Bi5 Sb1 Se2 Te7 (P3m1, trigonal), biaxial ε∥ = +1%, (0001) plane / DFT (LDA) (remark: doubtful: the gap is so narrow that the bands may be crossed or inverted) / calculated E_gap: 0.06 eV
Co4 Ge1 Mg1 (P6̄m2, hexagonal) / DFT (PBE) / cell volume per atom: 12.2 Å3/atom
Nb1 S2, free-standing 2D crystal / DFT (r2SCAN) / vacuum work function: 6.23 eV
fluorite HfH2 (Fm-3m) / DFT (PBE) / cell volume per atom: 8.8 Å3/atom; vs experiment: HfH2 (I4/mmm): volume = 8.79 Å³/atom (diffraction)
Al1 In1 O3 (Cc, monoclinic) / DFT (PBE) / lattice parameter along the a axis: 9.895 Å / b lattice parameter: 6.135 Å / lattice parameter c: 5.450 Å / ρ: 4.073 g/cm3 / average nearest-neighbour interatomic distance: 1.839 Å / β (conventional cell): 110.7 deg
WMoO6 (Cmm2), started as Cmm2 (form 2) / PET-OMat-S (machine-learned potential) (remark: doubtful: a label or description may not fit the structure that was computed) / energy relative to the Cmm2 phase (form 1): -0.090 meV atom⁻¹
Cu3 Ni3 Si2 (Pmm2, orthorhombic) / PET-OMat-S (machine-learned potential) / G_Hill: 53.27 GPa / VRH Young's modulus: 145.2 GPa / Voigt-Reuss-Hill Poisson ratio ν_VRH: 0.363 / longitudinal wave speed cL in a polycrystal: 5.639 km/s / speed of sound (shear waves, polycrystal): 2.615 km/s / Debye temperature from elastic constants: 391.1 K
ordered Sn₀.₂Si₀.₈ (R3m, rhombohedral) / WC / cell volume per atom: 22.9 Å3/atom
ordered Mg₀.₃₇₅Zn₀.₆₂₅O (P3m1, trigonal) / DFT (PBEsol) / hole effective mass (harmonic mean over directions): 0.873 m_e
Ga1 In1 N4 Sc1 Y1 (P2/m, monoclinic), +1.6% uniaxial deformation along [100], cell otherwise fixed / PET-MAD-S 1.6 (machine-learned potential) / strain energy: 3.024 meV atom⁻¹ / uniaxial normal stress (compression negative): 4.904 GPa
Nb1 O4 W1 (Cmmm, orthorhombic), P = 2 GPa / DFT (PBE) / lattice parameter along the a axis: 7.006 Å / b lattice parameter: 7.069 Å / lattice parameter c: 2.784 Å / ρ: 8.206 g/cm3 / average nearest-neighbour interatomic distance: 2.000 Å / minimum first-shell coordination distance d_min of W: 1.964 Å
Ba1 Mn2 O5 Y1 (P4/mmm, tetragonal), uniaxially strained by +1.2% along [001] / DFT (PBEsol) (remark: not the ground state) / mean ε_trans: -0.123 %
TiPdNi2Si4 (Pm) / revPBE / D(E) averaged from about 0.2 eV below to about 0.2 eV above EF: 0.558 states/eV per atom
O2 Zr1 (P4₂/nmc, tetragonal), biaxial ε∥ = +1%, (110) plane / GW (G0W0@PBE) / calculated minimum direct energy gap: 5.563 eV; vs experiment: O2 Zr1 (tetragonal, P42/nmc): smallest direct gap = 5.87 eV (film, nanostructure, 5 nm layers in Al2O3 nanolaminate, Al2O3 absorption subtracted, optical transmission and reflection)
Ga2 In1 P3 (P3m1, trigonal), biaxial ε∥ = -2.4%, (112̄0) plane / rSCAN / calculated minimum direct energy gap: 1.243 eV
Mo1 O3 (Cmcm, orthorhombic), (010) plane strained biaxially by +3%, remaining dimensions unchanged / rev-vdW-DF2 / strain energy: 28.31 meV atom⁻¹ / mean in-plane stress σ∥ (positive = tensile): 11.70 GPa